[DFT-r2SCAN] Ta5MoN6 (space group P-6): phonon-limited basal-plane resistivity at 300 K = 65.71 uOhm cm, ρc (phonon-limited, 300 K) = 70.06 uOhm cm, electron-phonon coupling parameter = 0.426, electron mean free path λ (300 K) = 4.441 nm
[DFT-PBEsol] molybdenum mononitride (space group No. 194): phonon-limited basal-plane resistivity at 300 K = 11.20 uOhm cm, ρc (phonon-limited, 300 K) = 43.79 uOhm cm, electron-phonon coupling parameter = 0.635, electron mean free path λ (300 K) = 5.403 nm
[DFT-r2SCAN] BaPtAuIn (space group No. 160): phonon-limited basal-plane resistivity at 300 K = 15.73 uOhm cm, ρc (phonon-limited, 300 K) = 80.84 uOhm cm, electron-phonon coupling parameter = 0.452, electron mean free path λ (300 K) = 7.633 nm
[DFT-r2SCAN] Mg3Au2Ag (space group P4/mmm): phonon-limited basal-plane resistivity at 300 K = 6.018 uOhm cm, ρc (phonon-limited, 300 K) = 6.600 uOhm cm, electron-phonon coupling parameter = 0.342, electron mean free path λ (300 K) = 16.67 nm
[DFT-r2SCAN] Mo3IrRhAl3 (space group No. 156): phonon-limited basal-plane resistivity at 300 K = 48.02 uOhm cm, ρc (phonon-limited, 300 K) = 86.97 uOhm cm, electron-phonon coupling parameter = 0.518, electron mean free path λ (300 K) = 3.291 nm
[DFT-r2SCAN] CaCu2GaGe (space group I4mm): phonon-limited basal-plane resistivity at 300 K = 19.98 uOhm cm, ρc (phonon-limited, 300 K) = 12.73 uOhm cm, electron-phonon coupling parameter = 0.545, electron mean free path λ (300 K) = 6.968 nm
[DFT-r2SCAN] PtNiAl2 (space group No. 119): phonon-limited basal-plane resistivity at 300 K = 8.923 uOhm cm, ρc (phonon-limited, 300 K) = 16.78 uOhm cm, electron-phonon coupling parameter = 0.312, electron mean free path λ (300 K) = 15.74 nm
[DFT-PBEsol] alpha-calcium, under uniaxial strain of -1.5% in the [111] direction: phonon-limited basal-plane resistivity at 300 K = 10.37 uOhm cm, ρc (phonon-limited, 300 K) = 11.15 uOhm cm, electron-phonon coupling parameter = 0.160, electron mean free path λ (300 K) = 14.30 nm; vs observed: unstrained Ca (Fm-3m): resistivity 3.6 μΩ cm (298 K, conductivity); unstrained Ca (fcc, Fm-3m): resistivity 3.43 μΩ cm (273 K)
[DFT-PBEsol] ZnAl2B6 (space group No. 191), constrained to the MgAl2B6 lattice: phonon-limited basal-plane resistivity at 300 K = 4.719 uOhm cm, ρc (phonon-limited, 300 K) = 2.748 uOhm cm, electron-phonon coupling parameter = 0.298, electron mean free path λ (300 K) = 34.94 nm
[DFT-PBEsol] Zr3N (space group No. 182): phonon-limited basal-plane resistivity at 300 K = 57.63 uOhm cm, ρc (phonon-limited, 300 K) = 42.93 uOhm cm, electron-phonon coupling parameter = 0.274, electron mean free path λ (300 K) = 6.032 nm
[DFT-PBEsol] Zr3Hf2AlC2 (space group No. 156), constrained to the Zr3Ta2AlC2 lattice: phonon-limited basal-plane resistivity at 300 K = 25.42 uOhm cm, ρc (phonon-limited, 300 K) = 198.0 uOhm cm, electron-phonon coupling parameter = 0.336, electron mean free path λ (300 K) = 7.715 nm
[DFT-PBEsol] L1₁-ordered PtCu: phonon-limited basal-plane resistivity at 300 K = 2.735 uOhm cm, ρc (phonon-limited, 300 K) = 4.844 uOhm cm, electron-phonon coupling parameter = 0.145, electron mean free path λ (300 K) = 28.35 nm
[DFT-r2SCAN] LaPd2Ga (space group No. 166): phonon-limited basal-plane resistivity at 300 K = 15.92 uOhm cm, ρc (phonon-limited, 300 K) = 45.15 uOhm cm, electron-phonon coupling parameter = 0.536, electron mean free path λ (300 K) = 6.088 nm
[DFT-r2SCAN] Lu2Ir3Ga (space group No. 166): phonon-limited basal-plane resistivity at 300 K = 53.87 uOhm cm, ρc (phonon-limited, 300 K) = 19.14 uOhm cm, electron-phonon coupling parameter = 0.502, electron mean free path λ (300 K) = 4.471 nm
[DFT-PBEsol] PdNiGe (space group No. 129), under uniaxial strain of -1% in the [001] direction: phonon-limited basal-plane resistivity at 300 K = 11.06 uOhm cm, ρc (phonon-limited, 300 K) = 12.18 uOhm cm, electron-phonon coupling parameter = 0.115, electron mean free path λ (300 K) = 25.15 nm
[DFT-PBEsol] Nb3W5 (space group No. 123): phonon-limited basal-plane resistivity at 300 K = 4.640 uOhm cm, ρc (phonon-limited, 300 K) = 6.719 uOhm cm, electron-phonon coupling parameter = 0.264, electron mean free path λ (300 K) = 17.89 nm
[DFT-r2SCAN] ScTi2Al4 (space group I4/mmm): phonon-limited basal-plane resistivity at 300 K = 34.36 uOhm cm, ρc (phonon-limited, 300 K) = 21.76 uOhm cm, electron-phonon coupling parameter = 0.350, electron mean free path λ (300 K) = 5.259 nm
[DFT-PBEsol] Hf2V3Cu (space group No. 166) (remark: doubtful): phonon-limited basal-plane resistivity at 300 K = 78.74 uOhm cm, ρc (phonon-limited, 300 K) = 97.66 uOhm cm, electron-phonon coupling parameter = 0.970, electron mean free path λ (300 K) = 1.391 nm
[DFT-r2SCAN] Nb4InZnC2 (space group No. 187): phonon-limited basal-plane resistivity at 300 K = 36.05 uOhm cm, ρc (phonon-limited, 300 K) = 55.41 uOhm cm, electron-phonon coupling parameter = 0.406, electron mean free path λ (300 K) = 5.094 nm
[DFT-r2SCAN] SrLaPt2As2 (space group No. 164): phonon-limited basal-plane resistivity at 300 K = 16.50 uOhm cm, ρc (phonon-limited, 300 K) = 1131 uOhm cm, electron-phonon coupling parameter = 0.304, electron mean free path λ (300 K) = 12.63 nm
[DFT-r2SCAN] Ti2AlC (space group No. 166): phonon-limited basal-plane resistivity at 300 K = 10.64 uOhm cm, ρc (phonon-limited, 300 K) = 51.18 uOhm cm, electron-phonon coupling parameter = 0.190, electron mean free path λ (300 K) = 12.88 nm; vs observed: Ti2AlC (P63/mmc): resistivity 23 μΩ cm (300 K), resistivity 36 μΩ cm (295 K)
[DFT-r2SCAN] NiAu2In (space group No. 123): phonon-limited basal-plane resistivity at 300 K = 16.50 uOhm cm, ρc (phonon-limited, 300 K) = 24.25 uOhm cm, electron-phonon coupling parameter = 0.445, electron mean free path λ (300 K) = 5.552 nm
[DFT-r2SCAN] TaVSi2As2 (space group P4mm) (remark: doubtful): phonon-limited basal-plane resistivity at 300 K = 50.02 uOhm cm, ρc (phonon-limited, 300 K) = 48.33 uOhm cm, electron-phonon coupling parameter = 0.174, electron mean free path λ (300 K) = 10.21 nm
[DFT-PBEsol] Ti3MoN4 (space group P-6m2), on the lattice of W3MoN4: phonon-limited basal-plane resistivity at 300 K = 53.80 uOhm cm, ρc (phonon-limited, 300 K) = 57.50 uOhm cm, electron-phonon coupling parameter = 0.476, electron mean free path λ (300 K) = 3.050 nm
[DFT-r2SCAN] WTaRh6 (space group No. 187): phonon-limited basal-plane resistivity at 300 K = 15.57 uOhm cm, ρc (phonon-limited, 300 K) = 14.18 uOhm cm, electron-phonon coupling parameter = 0.323, electron mean free path λ (300 K) = 9.059 nm
[DFT-r2SCAN] HfVW (space group No. 156), constrained to the TiVW lattice: phonon-limited basal-plane resistivity at 300 K = 28.88 uOhm cm, ρc (phonon-limited, 300 K) = 20.96 uOhm cm, electron-phonon coupling parameter = 0.790, electron mean free path λ (300 K) = 3.563 nm
[DFT-r2SCAN] ZrHfN2 (space group No. 166): phonon-limited basal-plane resistivity at 300 K = 17.88 uOhm cm, ρc (phonon-limited, 300 K) = 21.73 uOhm cm, electron-phonon coupling parameter = 0.884, electron mean free path λ (300 K) = 4.242 nm
[DFT-r2SCAN] MgZrRuCu (space group No. 99): phonon-limited basal-plane resistivity at 300 K = 27.95 uOhm cm, ρc (phonon-limited, 300 K) = 22.93 uOhm cm, electron-phonon coupling parameter = 0.435, electron mean free path λ (300 K) = 5.324 nm
[DFT-r2SCAN] Ta2SiP3 (space group No. 115): phonon-limited basal-plane resistivity at 300 K = 24.14 uOhm cm, ρc (phonon-limited, 300 K) = 83.79 uOhm cm, electron-phonon coupling parameter = 0.339, electron mean free path λ (300 K) = 7.920 nm
[DFT-PBEsol] AuCu3 (space group No. 139): phonon-limited basal-plane resistivity at 300 K = 2.757 uOhm cm, ρc (phonon-limited, 300 K) = 2.273 uOhm cm, electron-phonon coupling parameter = 0.143, electron mean free path λ (300 K) = 33.01 nm; vs observed: AuCu3 (Pm-3m): resistivity 4 μΩ cm (atomically ordered); AuCu3 (ordered, Pm-3m): electron–phonon coupling constant 0.13 (4.2 K, ordered (annealed) alloy, point-contact lambda derived from spectra, point-contact spectroscopy)
[DFT-r2SCAN] CaPdAlGe (space group No. 160): phonon-limited basal-plane resistivity at 300 K = 32.86 uOhm cm, ρc (phonon-limited, 300 K) = 54.01 uOhm cm, electron-phonon coupling parameter = 0.715, electron mean free path λ (300 K) = 4.201 nm
[DFT-r2SCAN] Zr2TiVN4 (space group No. 156), constrained to the Zr2TiNbN4 lattice (remark: doubtful): phonon-limited basal-plane resistivity at 300 K = 255.3 uOhm cm, ρc (phonon-limited, 300 K) = 86.05 uOhm cm, electron-phonon coupling parameter = 1.278, electron mean free path λ (300 K) = 1.321 nm